Simulation summary

[HSE06@PBE] hexagonal MoSnS4 in P-6m2, +4.5% uniaxial strain along [0001]: calculated energy gap = 0.44 eV
[DFT-r2SCAN] rhombohedral ordered Sn1.5Ge1.5As4 in R-3m: calculated energy gap = 0.00 eV
[PBE+D3(BJ)] trigonal ordered HfSe0.5Te1.5 in P3m1, on the lattice of Mo2SeTe3: electronic density of states near the Fermi level (within about 0.2 eV) = 0.804 states/eV per atom
[DFT-PBEsol] orthorhombic Ga2InPAs2 in Imm2: E_f = -0.29 eV atom⁻¹
[DFT-PBEsol] tetragonal Ag4FCl3 in P4/mmm, -0.5% biaxial strain in the (110) plane: calculated energy gap = 0.49 eV
[MACE-MPA-0 (machine-learned potential)] trigonal TiLuSeO6 in P312: arithmetic mean of the Voigt and Reuss shear moduli = 60.36 GPa, VRH Young's modulus = 158.6 GPa, stiffness matrix element C11 = 227.1 GPa, stiffness matrix element C12 = 106.9 GPa, stiffness matrix element C13 = 106.1 GPa, stiffness matrix element C33 = 190.0 GPa
[PBE+D3(BJ)] hexagonal VZrS4 in P-6m2, +1% biaxial strain in the (0001) plane, other dimensions held: mean distance to the closest neighbouring atom = 2.477 Å, minimum first-shell coordination distance d_min of Zr = 2.536 Å, maximum first-shell bond length around zirconium = 2.536 Å
[DFT-PBEsol] L12 MnPt3 in Pm-3m, spins ferromagnetic: V/N = 14.6 Å³/atom; vs experiment: MnPt3 (Pm-3m): volume 14.80 Å³/atom (diffraction)
[DFT-PBEsol] rock salt InAs in Fm-3m: D_calc = 6.979 g/cm3, mean distance to the closest neighbouring atom = 2.826 Å, a-axis length = 5.652 Å, minimum distance from In to any other atom = 2.826 Å; vs experiment: InAs (F-43m): density 5.66 g/cm³ (300 K)
[r2SCAN+rVV10] trigonal Ge2Ga2O5 in P-3m1: directionally averaged hole effective mass (harmonic mean) = 1.144 m0
[DFT-PBEsol] tetragonal TiSrO3 in P4mm (remark: without LO-TO splitting): ω_max(Γ) = 545 cm⁻¹; vs experiment: TiSrO3 (cubic perovskite, Pm-3m): highest zone-centre phonon 546 cm⁻¹ (earlier experimental reports)
[SevenNet-0 (machine-learned potential)] orthorhombic ZnSiO3 in Ibam, started as Ibam: arithmetic mean of the Voigt and Reuss shear moduli = 28.88 GPa, VRH Young's modulus = 80.23 GPa, Poisson's ratio (Hill) = 0.389, isotropic aggregate VP = 6.994 km/s, aggregate shear-wave velocity VS = 2.979 km/s, Debye temperature from elastic constants = 411.7 K
[optB86b-vdW] monoclinic ordered SnS0.75Se0.5Te0.75 in Pm, -3.6% uniaxial strain along [010], other dimensions held: electronic density of states near the Fermi level (within about 0.4 eV) = 0.327 states/eV per atom
[DFT-PBEsol] trigonal B2NP in P3m1 (remark: without LO-TO splitting): ω_max(Γ) = 968 cm⁻¹
[HSE06@PBE] monoclinic PtZrS4 in P2/c, at 4 GPa: calculated smallest valence-to-conduction band gap at the same k-point = 1.031 eV
[PBE+D3(BJ)] trigonal TiS2 in P-3m1, +2.4% uniaxial strain along [1-100], other dimensions held (remark: without LO-TO splitting): ω_max(Γ) = 369 cm⁻¹